## InAlP2 in No. 115, +0.8% uniaxial strain parallel to [110]
PBEsol results
volume: 22.8 Å³/atom

## indium monoiodide in No. 63
PET-OMAD-S (machine-learned potential) results
volume: 34.5 Å³/atom
lab value: volume = 37.20 Å³/atom (diffraction)

## B3 aluminium phosphide
GFN1-xTB (tight binding) results
volume: 21.5 Å³/atom

## half-Heusler NbFeBi in No. 216
PBEsol results
hole mass (harmonic mean over directions): 0.947 m_e
shear modulus (Hill average): 62.12 GPa
Young's modulus (Hill average): 165.4 GPa
elastic constant C11: 300.7 GPa
elastic constant C12: 95.43 GPa

## GaBAs2 in No. 115, (001)-plane biaxial strain: +2.4%, cell clamped out of plane
PBE results
energy relative to the unstrained cell: 12.63 meV/atom
mean in-plane stress, positive in tension: 4.287 GPa

## Sc2InYN4 in No. 65
PBEsol results
hole mass (harmonic mean over directions): 0.418 m_e

## hcp elemental silver, 4.5 GPa
PBEsol results
remark: without LO-TO splitting
highest zone-center phonon frequency: 190 cm-1

## rock-salt barium sulphide in No. 225, (001)-plane biaxial strain: +1%, cell clamped out of plane
PBE+D3 results
hole mass (harmonic mean over directions): 0.563 m_e
energy relative to the unstrained cell: 2.213 meV/atom
mean in-plane stress, positive in tension: 1.047 GPa

## ZrTiN2 in No. 123, (1+1) SL
r²SCAN results
resistivity times mean free path, ρλ (along c): 6.341 10⁻¹⁶ Ω m²

## β-brass (CuZn), (111) in-plane biaxial strain of -1%
r²SCAN results
volume: 12.3 Å³/atom
lab value: unstrained CuZn (Pm-3m): volume = 12.77 Å³/atom (diffraction)

## γ-vanadium dihydride
PBEsol results
electron-phonon coupling constant λ: 0.307
electrons' mean free path at 300 K: 6.005 nm

## InAlN2 in No. 156, (0001)-plane biaxial strain: +1.6%, cell clamped out of plane
HSE06@PBE results
calculated smallest direct gap: 1.976 eV
lab value: Al0.5In0.5N (alloy, wurtzite, P63mc): optical gap = 2.56 eV (film, sputtered on sapphire, degenerate n-type 10^20-10^21 cm-3, Burstein-Moss shifted)

## MoTaC2 in P-3m1, on the lattice of MoVC2
r²SCAN results
density of states within about 0.2 eV of the Fermi level: 0.502 states/eV per atom
mean Fermi velocity: 4.340 10⁵ m/s

## C15 TaV2 in No. 227, (001) in-plane biaxial strain of +3%
r²SCAN results
phonon-limited resistivity at 300 K: 98.2 μΩ cm

## MgZnTe2 in No. 115, (001)-plane biaxial strain: +1%, cell clamped out of plane
WC results
hole mass (harmonic mean over directions): 0.275 m_e

## NbTaMo in No. 107, at the lattice parameters of NbWMo
PBEsol results
resistivity times mean free path, ρλ (in the basal plane): 5.351 10⁻¹⁶ Ω m²
resistivity times mean free path, ρλ (along c): 7.606 10⁻¹⁶ Ω m²